First-principles data

| Crystal | Space group | Case | Functional | Remark | Result | observed |
|---|---|---|---|---|---|---|
| Na2Ba2UO2S4 | P-1 | - | DFT-PBEsol | - | calculated direct band gap 1.348 eV | - |
| CaCuBi | P63mc | - | SOGGA | - | calculated band gap Eg 0.00 eV | - |
| orthorhombic Hf3 O1 Pb1 | Cmcm | (010) in-plane biaxial strain of -1% | DFT-r2SCAN | - | length of lattice vector a 3.230 angstrom; unit-cell edge length b 11.73 angstrom; lattice constant c 9.440 angstrom; density ρ 14.09 g/cc; average nearest-neighbor distance 2.396 angstrom; shortest center-to-vertex distance in the Hf coordination polyhedron 2.209 angstrom | - |
| triclinic C6H9N5Pd | P-1 | under an applied pressure of 4 GPa | HSE06+D3(BJ) | - | calculated direct band gap 4.375 eV | - |
| orthorhombic As1 Rb2 Tl1 | Amm2 | - | SevenNet-0 (machine-learned potential) | without LO-TO splitting | highest phonon wavenumber at q = 0 (without LO–TO splitting) 129 cm-1 | - |
| trigonal Ba2 Pb1 Te3 | P-3m1 | - | PET-MAD-S 1.6 (machine-learned potential) | - | volume 40.5 Å³ per atom | - |
| NaGaSTe | Ima2 | at 4.5 GPa | PET-OMat-S (machine-learned potential) | - | volume 22.4 Å³ per atom | - |
| triclinic C8H8O2Te2 | P-1 | (001) in-plane biaxial strain of +0.5% | r2SCAN+D3(BJ) | - | volume 11.6 Å³ per atom | - |
| orthorhombic Ag1 Cu3 O4 | Fmmm | - | DFT-HSE06 | - | calculated band gap Eg 0.00 eV | - |
| orthorhombic In1 K1 S2 | Pna2_1 | - | DFT-r2SCAN | - | density ρ 3.167 g/cc; average nearest-neighbor distance 2.623 angstrom; length of lattice vector a 6.538 angstrom; unit-cell edge length b 10.70 angstrom; lattice constant c 6.539 angstrom; average of the 4 shortest interatomic distances from the K site 3.175 angstrom | - |
| cubic Ca1 Fe1 O6 Pb1 Sr1 | F-43m | - | DFT-HSE06 | - | calculated band gap Eg 0.00 eV | - |
| C5H6N2O4 | P-1 | - | HSE06+D3 | - | volume 9.5 Å³ per atom | volume 9.88 Å³/atom (293 K, diffraction) |